Simulation summary

La<sub>2</sub>AlLuO<sub>6</sub> (lanthanum aluminum lutetium oxide) (#156) by PBE -> volume 14.2 Å³/atom
NbTaLiNaO<sub>6</sub> (#146) by PBE -> volume 11.7 Å³/atom
Ba<sub>2</sub>TiSnO<sub>6</sub> (barium titanium tin oxide) (#99), biaxial ε<sub>∥</sub> = +0.5%, (001) plane by rigid-ion Morse (force field) (remark: doubtful) -> volume 13.5 Å³/atom
zincblende gallium(III) antimonide (#216), uniaxial strain ε = -2.4% along [001] by LDA -> volume 27.5 Å³/atom
Hf<sub>2</sub>Ti<sub>2</sub>NbN<sub>5</sub> (hafnium titanium niobium nitride) (#8) by PBEsol -> volume 10.4 Å³/atom
ordered CdS0.25Se0.25Te0.5 (Pm, monoclinic), at p = 0.5 GPa by Stillinger-Weber (force field) -> volume 29.6 Å³/atom
Ni<sub>3</sub>Cd<sub>3</sub>AlAs (nickel cadmium aluminum arsenide) (#25) by PBEsol -> volume 15.3 Å³/atom
beta-Zr<sub>2</sub>N<sub>2</sub>S, pressurized to 1.5 GPa by PET-MAD-S 1.6+D3(BJ) (machine-learned potential) -> volume 14.3 Å³/atom [expt.: Zr2N2S (P63/mmc) at ambient pressure: volume = 14.47 Å³/atom (diffraction)]